DFT results

In the lab, Mo4GaS8 (F-43m) shows a volume of 17.77 Å³/atom (diffraction). At the rVV10 level, cubic Mo₄GaS₈ in F4̄3m, No. 216 shows a mean atomic volume of 18.6 Å³ per atom.